Benchmark for C14H28N2O4 (P-1)

Volume. Calculations give 7.94 Å³/atom with r2SCAN+rVV10. In the lab it is 8.64 Å³/atom (296 K, diffraction).